Computed values

According to B3LYP, RbSn2Br5 (space group I4/mcm) has a calculated bandgap energy of 3.71 eV. In the lab, RbSn2Br5 (I4/mcm) shows a band gap of 3.08 eV (powder, diffuse reflectance).